Computed values

TeSe2, bismuth substitutional on tellurium in a sheet, 1 in 12 | HSEsol (remark: doubtful: the cells may differ in a second way, such as a distortion that only some of them made, so their differences needn't come from the stated change) | electron affinity (EA): 4.26 eV
Sc2CoAs (space group Amm2, no. 38) | GGA-PBEsol | electronic DOS in a window of about ±0.2 eV centered on the Fermi energy: 0.722 states/eV per atom | Fermi velocity averaged over the Fermi surface: 2.077 10⁵ m/s | arithmetic mean of the Voigt and Reuss shear moduli: 56.50 GPa | aggregate Young's modulus Y (VRH): 145.1 GPa | Poisson's ratio νH in the Hill approximation: 0.284 | longitudinal sound speed in the polycrystalline material: 5.832 km/s
Rh2PdSn (space group I4/mmm), neutral Pd vacancy, 32-atom cell, from the pure elements | r²SCAN | formation energy E_f: 0.93 eV
Mg2CrAl3S8 (space group R-3m, no. 166), neutral magnesium on the aluminum site, 28-atom cell | TPSSh | computed largest Eg near the Fermi energy: 1.699 eV | computed gap between the highest occupied and lowest unoccupied levels: 0.000 eV | net μ_spin per cell: 5 Bohr magnetons | maximum local spin moment: 2.894 Bohr magnetons
Na2TlPS4 (space group I-42m), (100) surface, 10.6 Å film | DFT-LDA (remark: doubtful: it includes the strain energy of another functional's geometry) | specific surface energy: 0.37 J m-2
Cu3Au-type MnPt3 | r²SCAN | electronic DOS in a window of about ±0.2 eV centered on the Fermi energy: 0.680 states/eV per atom | Fermi velocity averaged over the Fermi surface: 4.900 10⁵ m/s | spin polarization near EF: 22.61 % | maximum local spin moment: 4.006 Bohr magnetons; vs observed: ordered moment = 3.6 μB (Cu3Au type, for Mn, 77 K, neutron diffraction and magnetization)
MgZn7O8 (space group Cm), neutral O vacancy (site 8 of 8), 32-atom cell, from the pure elements | rev-vdW-DF2 (remark: doubtful: it includes the strain energy of another functional's geometry) | formation energy E_f: 3.89 eV
IrF3 (space group R-3c, no. 167) | SevenNet-l3i5 (machine-learned potential) | ΔEf: -1.31 eV atom⁻¹; vs observed: formation enthalpy = -1013 kJ/mol for Ir2F6 (0 K)
KCrOsO6 (space group P312), (11-20) surface, 10.2 Å film | DFT-LDA (remark: not the ground state) | magnetic moment: 0.15 μB per atom
InGa2P2Sb (space group Cm, no. 8) | GGA-PBEsol | K0: 66 GPa
Y2Pt3ZnGa4 (space group P-4m2), neutral Zn-on-Y antisite, 30-atom cell | BEEF-vdW | electronic DOS in a window of about ±0.4 eV centered on the Fermi energy: 0.483 states/eV per atom
Y2FeIr4P3 (space group P-4m2, no. 115), chromium substitutional on iron, 1 in 4 | GGA-PBEsol (remark: doubtful) | substitution energy: 0.01 eV
ordered LaPtSb0.5P0.5 (11-20) surface (space group P3m1, no. 156), 4.4 Å film | HSE | computed lowest direct bandgap: 0.697 eV
ordered Hg0.5Zn0.5Se0.5Te0.5 (space group Pmn21, no. 31) | Stillinger-Weber (force field) | arithmetic mean of the Voigt and Reuss shear moduli: 21.30 GPa | aggregate Young's modulus Y (VRH): 56.88 GPa | Poisson's ratio νH in the Hill approximation: 0.335 | longitudinal sound speed in the polycrystalline material: 3.488 km/s | transverse elastic wave velocity in the polycrystal: 1.737 km/s | Debye temperature (elastic): 191.6 K
Li2HgSnTe4 (space group I-42m, no. 121), antimony substitutional on tin, 1 in 4 | MACE-MPA-0+D3(BJ) (machine-learned potential) | substitution energy: 0.92 eV
CaTiO3 (space group Imma, no. 74), nitrogen substitutional on oxygen (4-fold site), 1 in 24 | DFT-LDA | computed largest Eg near the Fermi energy: 1.271 eV | computed gap between the highest occupied and lowest unoccupied levels: 0.114 eV; vs observed: undoped CaTiO3 (Pnma): band gap = 3.62 eV
BaZn2O3 (space group Immm, no. 71) | r²SCAN | ΔEf: -2.03 eV atom⁻¹
FeGa2Al6, film, in (10-10) orientation,, about 12 Å thick (on the ordered crystal's own axes) | r²SCAN (remark: doubtful) | vacuum work function: 4.29 eV
beta-BeO, rhodium substitutional on beryllium, 1 in 16 | GGA-PBEsol | net μ_spin per cell: 3 Bohr magnetons
MnAl2Ga (space group P42/mnm, no. 136) | DFT-LDA (remark: doubtful: it includes the strain energy of another functional's geometry) | ΔEf: -0.22 eV atom⁻¹
rocksalt InN (space group Fm-3m, no. 225), fluorine substitutional on nitrogen, 1 in 16 | PET-MAD-S 1.6 (machine-learned potential) | substitution energy: -3.49 eV
MnZnF4 (space group P21/c, no. 14) | LDA+U (remark: not the ground state) | magnetic moment: 0.83 μB per atom
MoPd6Al (space group P4/mmm), neutral Pd vacancy (next to 4 Al and 8 Pd), 32-atom cell | OFR2 | electronic DOS in a window of about ±0.4 eV centered on the Fermi energy: 0.651 states/eV per atom | spin polarization near EF: 22.95 % | net μ_spin per cell: 3.63 Bohr magnetons | maximum local spin moment: 0.708 Bohr magnetons
ordered In0.4Ga0.6P (space group C2, no. 5), neutral gallium vacancy (site 2 of 2), 30-atom cell | HSE | computed largest Eg near the Fermi energy: 1.749 eV | computed gap between the highest occupied and lowest unoccupied levels: 0.000 eV; vs observed: In0.4Ga0.6P (alloy, F-43m): band gap = 1.85 eV (approximate; 30-35 nm film made by In ion implantation of GaP(111) and annealing)